Computed values

theta-tantalum mononitride, +0.8% uniaxial strain along [1-100] by DFT (PBEsol) => mean transverse strain -0.170 %
ordered CdS$_{0.25}$Se$_{0.25}$Te$_{0.5}$ (space group Pm, No. 6), +1.5% biaxial strain in the (001) plane by Stillinger-Weber (force field) => volume 30 Å³/atom
ordered Hf$_{0.25}$Zr$_{0.5}$Ti$_{0.25}$O$_{2}$ (space group Cm, No. 8), +2.25% uniaxial strain along [100] by PET-OMat-S+D3(BJ) (machine-learned potential) => volume 14 Å³/atom
NaBaIn$_{3}$P$_{4}$ (space group P$\bar{4}$3m, No. 215) by RPBE+D3 => lowest optical phonon at the zone centre (negative if imaginary) 61.01 cm⁻¹
Co$_{2}$Ir (space group I4/mmm, No. 139) by DFT-LDA (remark: not the ground state) => magnetic moment 1.1 μB/atom
TiMoS$_{3}$Se (space group P3m1, No. 156) by PBE+D3(BJ) => lattice constant a 3.248 Å, lattice constant c 12.07 Å, density 4.802 g/cm³, mean distance to the nearest neighbour 2.429 Å, shortest distance from Se to its first shell of neighbours 2.546 Å, longest distance from Se to its first shell of neighbours 2.546 Å
Ti3Co3Ge2Si (space group P-62m) by MACE-MPA-0 (machine-learned potential) (remark: without LO-TO splitting) => highest zone-center phonon 402 cm-1
LuFe2B2 (space group I4/mmm) by DFT (PBE) => density of states within about 0.2 eV of the Fermi level 0.533 states/eV per atom, spin polarisation near the Fermi level -11.88 %, largest spin moment on one atom 1.520 μB
GaB$_{3}$N$_{3}$As (space group Pmm2, No. 25) by PBE+D3(BJ) => formation energy -0.2 eV/atom
wurtzite gallium(III) nitride (space group P6$_{3}$mc, No. 186), on the lattice of AlN by HSE06 hybrid DFT => computed band gap 3.9 eV [observed: unstrained GaN (wurtzite, P63mc): band gap 3.51 eV (2 K)]
CuHgMnO$_{4}$ (space group Cmcm, No. 63) by r2SCAN meta-GGA => magnetic moment 0.5 μB/atom
Fe$_{6}$PtCo (space group P4/mmm, No. 123), +1.5% biaxial strain in the (110) plane by DFT (PBEsol) => density of states within about 0.2 eV of the Fermi level 0.657 states/eV per atom, spin polarisation near the Fermi level -39.91 %, largest spin moment on one atom 2.696 μB, mean in-plane stress, positive in tension 3.763 GPa
LaLuO$_{3}$ (lanthanum lutetium oxide) (space group Pnma, No. 62) by r2SCAN meta-GGA => computed smallest direct gap 4.761 eV [observed: optical gap 5.6 eV (at an unstated temperature, on a single crystal)]
SnZnS$_{2}$ (space group P$\bar{6}$m2, No. 187) by rVV10 (remark: doubtful) => hole mass (harmonic mean over directions) 1.416 m_e
cristobalite-type aluminium phosphate (space group I$\bar{4}$, No. 82) by DFT (PBE) (remark: doubtful) => Poisson's ratio (Hill average) 0.091 [observed: AlPO4 (α-quartz type, P3121): Poisson's ratio 0.09 (298 K, Hill average from single-crystal constants, ultrasonic pulse)]
NdNiCd$_{4}$ (space group Cmcm, No. 63) by DFT (PBE) => lattice constant a 4.285 Å, lattice constant b 16.33 Å, lattice constant c 7.675 Å
InScPI (space group P4mm, No. 99) by rev-vdW-DF2 => volume 30 Å³/atom
Eu3CeO4 (space group Amm2), at 15 GPa by r2SCAN meta-GGA => density of states at the Fermi level 0.502 states/eV per atom, spin polarisation near the Fermi level 92.88 %, largest spin moment on one atom 6.432 μB
ordered Mg$_{0.5}$Cd$_{0.5}$S$_{0.5}$Se$_{0.5}$ (space group R3m, No. 160), +1.2% uniaxial strain along [0001] by DFT (PBEsol) => lowest optical phonon at the zone centre (negative if imaginary) 46.56 cm⁻¹
HfNbO4 (space group P21212, #18), fixed HfTiO4 cell by LAK => density of states within about 0.4 eV of the Fermi level 0.471 states/eV per atom
La$_{2}$FeAlO$_{6}$ (space group P4/mmm, No. 123) by PBE+U (remark: doubtful) => largest spin moment on one atom 4.190 μB
alpha-cristobalite germania (space group P4$_{1}$2$_{1}$2, No. 92), +0.5% uniaxial strain along [110] by DFT (PBEsol) => static dielectric constant 6 [observed: unstrained GeO2 (phase not stated): static permittivity 7.44 (in the basal plane, 298 K, infrared)]
GaB$_{4}$N$_{5}$ (space group R3m, No. 160), -1% biaxial strain in the (10-10) plane by GFN1-xTB (tight binding) => hole mass (harmonic mean over directions) 2.852 m_e, energy relative to the unstrained cell 3.054 meV/atom, mean in-plane stress, positive in tension -7.141 GPa
Ag4AsBr (space group R-3m) by DFT (PBEsol) => volume 21 Å³/atom
WSiGe (space group P3212), -1.5% uniaxial strain along [0001] by r2SCAN meta-GGA => volume 14 Å³/atom
ZrNbSi$_{4}$ (space group C2/m, No. 12) by LAK => computed band gap 0.0 eV
Zn$_{2}$As$_{2}$O$_{7}$ (zinc pyroarsenate) (space group C2/m, No. 12) by DFT (PBEsol) => lowest optical phonon at the zone centre (negative if imaginary) -107.1 cm⁻¹, mean electronic relative permittivity 4.012, long-wavelength refractive index (mean over directions) 2.003
Ge3Si5 (space group Cm), -1.5% uniaxial strain along [100] by PBE0@PBE => computed band gap 1.5 eV
SnO, sheet, +3% biaxial strain in its plane by DFT (PBE) => energy relative to the unstrained cell 12.86 meV/atom, mean in-plane stress, positive in tension 1.853 N/m
ordered PbS$_{0.5}$Se$_{0.5}$ (space group Amm2, No. 38) by rVV10 => volume 28 Å³/atom
ordered Sn$_{0.5}$Ge$_{0.5}$ (space group P3m1, No. 156) by r2SCAN meta-GGA => density of states within about 0.2 eV of the Fermi level 0.468 states/eV per atom, mean Fermi velocity 10.21 10⁵ m/s
4H-SiC (space group P63mc), at 9 GPa by DFT (PBE) => lowest optical phonon at the zone centre (negative if imaginary) 190.7 cm⁻¹, mean electronic relative permittivity 7.029 [observed: SiC (4-layer polytype, P63mc) at ambient pressure: electronic permittivity 6.78 (along c, fit to measured refractive indices)]